Relaxed structures from a DFT study of Y on Ga's site in GaAs (F-43m)

They can include metastable forms and reference structures, such as a clean host or a free molecule. Learned potentials proposed many of the starting structures, and made any amorphous part.

A periodic cell (As27Ga26Y), relaxed in r2SCAN with forces of up to 0.26 eV/Å left:
54
Lattice="-8.502 0 8.502 0 8.502 8.502 -8.502 8.502 0" pbc="T T T"
Y -8.222 8.111 0.277
As -4.271 4.281 4.231
As -7.112 7.119 4.22
As -9.936 9.942 4.232
Ga -2.857 2.853 5.644
Ga -5.692 5.698 5.642
Ga -8.505 2.786 5.724
Ga -11.331 5.668 5.674
Ga -8.524 8.527 5.655
As -7.09 4.276 7.074
As -9.924 7.103 7.081
As -4.27 7.097 7.075
As -12.771 9.942 7.066
As -7.098 9.93 7.079
As -9.94 12.77 7.063
Ga -11.28 2.785 8.502
Ga -5.648 2.89 8.482
Ga -2.926 5.613 8.474
Ga -8.507 5.684 8.498
Ga -11.349 8.527 8.48
Ga -5.68 8.511 8.499
Ga -8.524 11.35 8.48
As -9.93 4.276 9.915
As -12.782 7.118 9.893
As -7.087 7.092 9.917
As -9.925 9.93 9.907
As -4.272 9.94 9.911
As -12.77 12.733 9.924
As -7.116 12.793 9.888
As -15.468 10.119 10.036
As -10.195 15.392 10.103
Ga -11.36 5.699 11.314
Ga -5.674 5.674 11.329
Ga -8.505 8.511 11.324
Ga -11.333 11.34 11.34
Ga -5.692 11.374 11.314
Ga -8.519 2.89 11.355
Ga -2.906 8.533 11.374
Ga -14.127 8.575 11.379
Ga -8.558 14.12 11.399
As -9.927 7.098 12.736
As -7.094 9.939 12.734
As -15.58 12.733 12.736
As -12.699 9.928 12.808
As -9.916 12.694 12.819
As -12.75 15.587 12.755
Ga -8.527 5.614 14.078
Ga -5.628 8.533 14.096
Ga -11.282 8.525 14.226
Ga -14.166 11.339 14.174
As -15.397 15.39 15.311
As -12.686 12.692 15.591
As -9.819 9.847 15.691
Ga -14.105 14.119 16.95

A periodic cell (As27Ga26Y), relaxed in r2SCAN with forces of up to 0.21 eV/Å left:
54
Lattice="-8.502 0 8.502 0 8.502 8.502 -8.502 8.502 0" pbc="T T T"
Ga -5.632 2.869 2.872
Ga -8.471 5.624 2.933
Ga -11.374 8.535 2.928
As -4.213 4.3 4.289
As -7.062 7.111 4.267
As -9.902 9.951 4.281
Ga -8.471 2.911 5.646
Ga -14.077 8.536 5.633
Ga -11.329 5.666 5.676
Ga -5.625 5.723 5.7
Ga -8.496 8.511 5.68
Ga -11.295 11.4 5.708
As -7.054 4.283 7.098
As -9.913 7.09 7.091
As -4.18 7.14 7.132
As -7.073 9.931 7.1
As -12.722 9.952 7.103
As -9.862 12.834 7.144
Y -0.656 7.782 7.85
Ga -5.807 2.7 8.509
Ga -11.36 2.912 8.535
Ga -14.072 5.624 8.536
Ga -8.494 5.682 8.51
Ga -11.323 8.511 8.509
Ga -5.645 8.54 8.537
Ga -8.466 11.357 8.538
Ga -11.42 14.105 8.642
As -15.858 9.689 9.648
As -9.906 4.284 9.95
As -12.736 7.112 9.943
As -7.074 7.103 9.93
As -9.903 9.932 9.932
As -12.864 12.647 9.905
As -4.225 9.951 9.957
As -7.052 12.778 9.953
As -10.055 15.447 10.199
Ga -8.494 2.703 11.199
Ga -14.315 8.55 11.191
Ga -5.682 5.646 11.324
Ga -11.353 11.337 11.328
Ga -11.303 5.723 11.38
Ga -8.467 8.54 11.36
As -12.858 9.921 12.649
As -15.602 12.65 12.646
As -12.761 15.57 12.747
As -9.872 7.141 12.826
As -7.048 9.951 12.781
As -9.928 12.731 12.759
Ga -11.403 8.669 14.104
Ga -16.864 14.109 14.091
Ga -14.179 11.338 14.154
As -10.013 10.154 15.495
As -15.309 15.453 15.459
As -12.748 12.732 15.579

A periodic cell (As27Ga26Y, charge +1, atomic moments summing to 0.7 μB), relaxed in r2SCAN with forces of up to 0.16 eV/Å left:
54
Lattice="-8.502 0 8.502 0 8.502 8.502 -8.502 8.502 0" pbc="T T T"
Ga -5.693 2.92 2.812
Ga -2.933 0.152 2.911
Ga -8.536 5.625 2.951
As -4.262 4.298 4.24
As -7.106 7.11 4.258
As -9.922 9.974 4.278
Ga -5.59 0.152 5.572
Ga -2.832 2.921 5.669
Ga -11.328 5.682 5.678
Ga -5.695 5.682 5.665
Ga -8.521 8.526 5.673
As -7.103 4.253 7.078
As -9.921 7.102 7.085
As -4.29 7.109 7.078
As -12.723 9.975 7.083
As -7.102 9.953 7.078
As -9.905 12.839 7.099
Ga -5.72 2.811 8.489
Ga -14.054 5.626 8.473
Ga -2.971 5.633 8.498
Ga -8.513 5.671 8.492
Ga -11.33 8.527 8.485
Ga -5.698 8.526 8.496
Ga -8.517 11.369 8.489
Y -8.458 16.349 8.55
As -9.925 4.253 9.904
As -12.743 7.11 9.901
As -7.105 7.103 9.9
As -15.619 9.886 9.883
As -9.925 9.953 9.905
As -4.303 9.972 9.901
As -12.831 12.693 9.924
As -7.125 12.839 9.881
As -10.302 15.355 10.268
Ga -8.511 2.81 11.284
Ga -11.337 5.682 11.313
Ga -5.696 5.688 11.308
Ga -14.175 8.535 11.33
Ga -8.508 8.525 11.308
Ga -11.354 11.343 11.334
As -9.925 7.109 12.719
As -7.103 9.971 12.705
As -15.581 12.694 12.675
As -12.761 15.587 12.746
As -12.755 9.918 12.752
As -9.941 12.681 12.823
Ga -8.501 5.633 14.035
Ga -11.337 8.528 14.171
Ga -14.173 11.343 14.153
Ga -8.516 11.286 14.221
As -15.239 15.359 15.21
As -9.87 9.83 15.642
As -12.685 12.682 15.567
Ga -11.288 11.288 16.994
